Simulation summary

Measurements on CdGa2O4 (Fd-3m) find a band gap of 3.5 eV (powder, diffuse reflectance). HSE06 predicts that tetragonal CdGa2O4 (space group P-42m) has a calculated smallest direct gap of 3.141 eV.

M05-2X gives Sb3ScSe2S2Te2 (space group Cm) a calculated smallest direct gap of 3.028 eV.

LDA predicts that monoclinic SrBi2O4 (space group C2/m) (biaxially strained by -0.75% in the (100) plane) has a calculated smallest direct gap of 2.724 eV.

DSH+SOC gives orthorhombic Ga2TaAsO8 (space group Cmmm) (biaxially strained by -3.6% in the (010) plane) a calculated smallest direct gap of 4.909 eV.

r²SCAN gives BaSrCdCl6 (space group Imm2) a calculated smallest direct gap of 3.534 eV.

In the lab, InSe (rhombohedral, R3m) at ambient pressure shows a smallest direct gap of 1.35 eV. evGW0@r²SCAN gives 3R-InSe (at 4.5 GPa) a calculated smallest direct gap of 1.518 eV.

HSE06 gives rhombohedral Al3GaS3Se3 (space group R3) a calculated smallest direct gap of 2.039 eV and a hole mass (harmonic mean over directions) of 0.841 m_e.

HSE06+D3(BJ) gives monoclinic AsFCl2 (space group Cm) (remark: doubtful: it relaxed to a cell whose proportions differ from the given one's by over 8%) a calculated smallest direct gap of 5.298 eV, a hole mass (harmonic mean over directions) of 1.566 m_e, a shear modulus (Hill average) of 3.66 GPa, a Young's modulus (Hill average) of 9.40 GPa and a Poisson's ratio (Hill average) of 0.284.

HSE06 predicts that monoclinic MgCd2Zn4O7 (space group Cm) has a calculated smallest direct gap of 2.462 eV.

r²SCAN0 gives cubic Pb7SnS8 (space group Fm-3m) a calculated smallest direct gap of 1.119 eV.

In the lab, unstrained AlN (P63mc) shows a band gap of 6.02 eV. LDA (VWN) gives AlN (uniaxially strained by +2% along [0001]) a calculated smallest direct gap of 4.268 eV.

DD-RSH-CAM predicts that rhombohedral Na7NbO6 (space group R3) has a calculated smallest direct gap of 6.387 eV.

HSE06 predicts that AcCuOTe (space group P4/nmm) has a calculated smallest direct gap of 2.234 eV.

GW (G0W0 from HSE06) gives rhombohedral Mg2GaBiO6 (space group R3) (ε_biax = -4.5% in the (10-10) plane, all other strains zero) a calculated smallest direct gap of 4.207 eV.

GW (G0W0 from HSE06) gives Al5PAs4 (space group I-4m2) a calculated smallest direct gap of 2.193 eV.

vdW-DF3-opt2 predicts that monoclinic SO3 (space group P21/c) (biaxially strained by +2.25% in the (001) plane) has a calculated smallest direct gap of 5.383 eV.

r²SCAN0 predicts that alpha-BaZrP2O8 has a calculated smallest direct gap of 7.383 eV.

Measurements on unstrained ZnSe (zincblende, F-43m) find a band gap of 2.67 eV. HSE06 gives ZnSe (uniaxially strained by -0.5% along [110]) a calculated smallest direct gap of 2.424 eV.

In the lab, unstrained AlAs (zincblende, F-43m) shows a smallest direct gap of 3.0 eV. DSH gives AlAs (+2.4% shear, axes [001] and [110]) a calculated smallest direct gap of 2.871 eV.

DD-RSH-CAM predicts that tetragonal SrAcAlO4 (space group I4mm) has a calculated smallest direct gap of 6.305 eV.

mBEEF gives rhombohedral NaBi2TaO6 (space group R3) (biaxially strained by -1.5% in the (10-10) plane) a calculated smallest direct gap of 3.539 eV.

DD-RSH-CAM predicts that Y2LuAlS6 (space group R3) has a calculated smallest direct gap of 3.837 eV.

r²SCAN predicts that orthorhombic PdP2O6 (space group Pmna) has a calculated smallest direct gap of 2.264 eV.

optB88-vdW gives K2InGaS4 (space group I-4) a calculated smallest direct gap of 2.160 eV.